Calculated properties

compound	space group	case	functional	volume [Å³ per atom]	measured
SrAgPdSi2	I-4m2	-	SevenNet-l3i5 (machine-learned potential)	19.5	-
YAgPb2S4	P2/m	-	PBEsol	23.0	-
In3GaAlP5	Cm	under an applied pressure of 4 GPa	PBEsol	22.1	-
MgZn2O3	P3m1	+3% biaxial strain parallel to (0001)	PET-OMat-S+D3(BJ) (machine-learned potential)	12.5	-
K4ZnSb2	R-3m	-1% biaxial strain parallel to (10-10)	r2SCAN+D4	41.7	-
Cr3Si-type Nb3Sb	-	-	vdW-DF3-opt2	18.2	volume = 18.24 Å³/atom (diffraction)
CaAlF6	Fm-3m	-	WC	16.6	-
TiNbCu2Si4	P4mm	-	WC	13.7	-